crystal; symmetry; system; functional; remark; result; experiment
BrCdCl5Fr2Mn; Cm; -; DD-RSH-CAM; -; maximum atom-resolved spin moment 4.719 μB; -
CrRbS2; R3m; -; HISS; -; maximum atom-resolved spin moment 3.069 μB; -
Mg2O3V; Immm; -; LAK; -; maximum atom-resolved spin moment 2.541 μB; -
Cu2SnSiO6; Pmm2; on the lattice of Cu2SnGeO6; rVV10; -; maximum atom-resolved spin moment 0.624 μB; -
CrF6Ni; R-3; -; PBEsol; -; maximum atom-resolved spin moment 1.779 μB; -
AlFeB2O6; R-3; -; r2SCAN+rVV10; not the ground state; maximum atom-resolved spin moment 4.138 μB; -
Cl3Cu; C2/m; -3.6% uniaxial strain along [001]; PBEsol+D3(BJ); -; maximum atom-resolved spin moment 0.639 μB; -
F6GaV; R-3; -; MS2; -; maximum atom-resolved spin moment 1.817 μB; -
Cs2KCuF6; Fm-3m; -2.4% biaxial strain in the (111) plane, other dimensions held; HSE06; -; "maximum atom-resolved spin moment 1.304 μB; E_strain 5.818 meV/atom; direction-averaged in-plane stress σ_ip (positive for tension) -2.260 GPa"; -
rutile CrO2; P42/mnm; -; HSE12s; not the ground state; maximum atom-resolved spin moment 1.782 μB; -
CoLi3O4; Cmmm; on the lattice of Li3IrO4; HSE06; -; maximum atom-resolved spin moment 1.695 μB; -
Mg2Sc2MoWO8; C2/m; +0.75% uniaxial strain along [010]; vdW-DF2; "not the ground state; doubtful: the run may have ended in a false, metastable or unconverged electronic or spin state"; maximum atom-resolved spin moment 0.000 μB; -
AsBaMoO6; P312; -; r2SCAN+SOC; -; "maximum atom-resolved spin moment 0.797 μB; largest magnitude of the atomic orbital moment μ_L 0.003 μB"; -
MnInGaTe4; I-4; on the lattice of MgInGaTe4; r2SCAN; -; maximum atom-resolved spin moment 4.535 μB; -
Ba2LaO6Ru; R-3; +0.75% biaxial strain in the (0001) plane; r2SCAN; not the ground state; "maximum atom-resolved spin moment 1.823 μB; E_strain 1.053 meV/atom; direction-averaged in-plane stress σ_ip (positive for tension) 1.435 GPa"; unstrained Ba2LaO6Ru (P-1): ordered moment = 1.96 μB (powder, for Ru, neutron diffraction)
CaCoOS; Cmc21; -; PBEsol; -; maximum atom-resolved spin moment 1.815 μB; CaCoOS (P63mc): ordered moment = 2.72 μB (for Co, 8 K, neutron powder diffraction)
CuO3Si; Pmma; -; LC-ωPBE; not the ground state; maximum atom-resolved spin moment 0.770 μB; -
S5TeV2W; Cm; -; HISS; -; maximum atom-resolved spin moment 1.455 μB; -
AcCuF6; C2/m; at 10 GPa; HISS; -; maximum atom-resolved spin moment 1.366 μB; -
FeO2; P42nm; +1.6% uniaxial strain along [100], other dimensions held; mTASK; -; maximum atom-resolved spin moment 3.439 μB; -
Fe3Se4; Fd-3m; -; HSE12; not the ground state; maximum atom-resolved spin moment 3.102 μB; Fe3Se4 (monoclinic Cr3S4 type, C2/m): ordered moment = 2.27 μB (powder, for Fe, 4.2 K, neutron diffraction)
AgGdO2; R-3m; -; PBEsol+U; -; maximum atom-resolved spin moment 6.843 μB; -
Fr2I5MoO; I4mm; -4.5% uniaxial strain along [110], other dimensions held; HSE06; not the ground state; "maximum atom-resolved spin moment 0.472 μB; E_strain 3.359 meV/atom; uniaxial tensile stress (negative in compression) -0.552 GPa"; -
CdHgMn2Te4; P3m1; -; r2SCAN; not the ground state; maximum atom-resolved spin moment 4.615 μB; -
Ag2CoS4Sn; I-42m; -1.6% biaxial strain in the (100) plane; vdW-DF; -; maximum atom-resolved spin moment 2.240 μB; -
CsF6Os; R-3; -; r2SCAN; -; maximum atom-resolved spin moment 1.675 μB; -
BrI5MnNa2; I4mm; -; r2SCAN; -; maximum atom-resolved spin moment 3.611 μB; -
Fe2O3; R-3c; -; HSE06; -; maximum atom-resolved spin moment 0.954 μB; ordered moment = 5 μB (α, corundum, for Fe)
C2Eu; I4/mmm; +3% biaxial strain in the (001) plane; r2SCAN; -; "maximum atom-resolved spin moment 6.671 μB; E_strain 12.32 meV/atom; direction-averaged in-plane stress σ_ip (positive for tension) 3.651 GPa"; -
F6MnRb2V; Fm-3m; -; TPSSh; -; maximum atom-resolved spin moment 4.623 μB; -
AuFe2Rh; C2/m; -; HSE06; doubtful: the run may have ended in a false, metastable or unconverged electronic or spin state; maximum atom-resolved spin moment 3.498 μB; -
BiFeO3; Pm; -; HSE06; not the ground state; maximum atom-resolved spin moment 3.974 μB; BiFeO3 (R3c): ordered moment = 3.9 μB (for Fe, give or take 0.2, including the spin that spreads onto neighbouring oxygen, at 5 K, by inelastic neutron scattering, on a single crystal)